Computed values

compound & symmetry & system & functional & remark & result & experimental value \\
\hline
TeO3 & Pnma & (100) surface, 13.2 Å film & RPBE+D3 & doubtful: it includes the strain energy of another functional's geometry & surface energy 1.26 J/m2 & - \\
Hg$_{2}$GeO$_{4}$ & Fddd, no. 70 & neutral mercury-on-germanium antisite defect (HgGe), calculated in a cell of 28 atoms & PBE+D3(BJ) & - & mean outward shift of the defect site's first shell of neighbours 0.435 Å; largest shift of a host atom 0.546 Å & - \\
LaAu & Cmcm, no. 63 & substitutional silver on the gold site (AgAu), -0.5% biaxial strain in the (001) plane, 1/12 doping & r²SCAN & - & substitution energy 1.28 eV & - \\
LaYSc2O6 & R3 & - & GGA-PBEsol & - & volume 14.3 Å³/atom & - \\
(110) KNaH$_{2}$ surface & P4/mmm, no. 123 & film thickness 7.7 Å & HSE & - & ionization energy 4.35 eV & - \\
In$_{3}$NAsSb & P3m1, no. 156 & substitutional silicon on the arsenic site (SiAs), substituted fraction x = 1/4 & GGA-PBE & - & lattice constant a 4.142 Å; lattice constant c 10.69 Å; mean distance from the doped site to its 4 nearest neighbours 2.548 Å; change in volume per atom -1.064 % & - \\
InGaSSe & Cm, no. 8 & two-dimensional crystal, number of layers: 2 & PBE+D3(BJ) & doubtful & electron affinity 4.24 eV & - \\
ZrTiO4 & P21 & (001) surface, 15.4 Å film & vdW-DF-C09 & - & calculated smallest direct gap 2.625 eV & bulk ZrTiO4 (alloy, Pbcn): band gap 3.65 eV (diffuse reflectance at room temperature) \\
(111) pyrite-type magnesium ditelluride surface & Pa$\bar{3}$, no. 205 & film thickness 4.1 Å & revPBE+D3(BJ) & doubtful: it includes the strain energy of another functional's geometry & surface energy 1.00 J/m2 & - \\
(001) rutile-type silicon(IV) oxide surface & - & film thickness 6.7 Å & HSE06@PBE & - & calculated band gap 4.36 eV & bulk SiO2 (P42/mnm): optical gap 8.75 eV (single crystal, 290 K, optical absorption threshold) \\
(001) face-centered cubic iridium surface & - & film thickness 7.7 Å & GGA-PBEsol & - & density of states within about 0.2 eV of the Fermi level 1.456 states/eV per atom & - \\
Hf$_{2}$Ti$_{3}$N$_{5}$ & C2/m, no. 12 & - & GGA-PBEsol & - & density of states within about 0.4 eV of the Fermi level 0.376 states/eV per atom & - \\